Computed values

| Compound | Symmetry | Functional | Result | experiment |
|---|---|---|---|---|
| C14 Laves phase TaFe2 | - | r²SCAN+D4 | a-axis lattice constant 4.854 Å; cell parameter along the c axis 7.892 Å | a = 4.81, c = 7.85 Å (hexagonal) |
| YB4 | P4/mbm | r²SCAN+rVV10 | a-axis lattice constant 7.095 Å; cell parameter along the c axis 4.011 Å | a = 7.09, c = 4.01 Å (tetragonal D1e) |
| berthierite (FeSb2S4) | Pnma | vdW-DF-cx | a-axis lattice constant 11.076 Å; unit-cell parameter b 3.609 Å; cell parameter along the c axis 13.422 Å | a = 11.401, b = 3.758, c = 14.148 Å (diffraction, on the paper's own axes) |
| YNiAl2 | Cmcm | r²SCAN+D4 | a-axis lattice constant 4.022 Å; unit-cell parameter b 10.248 Å; cell parameter along the c axis 6.814 Å | - |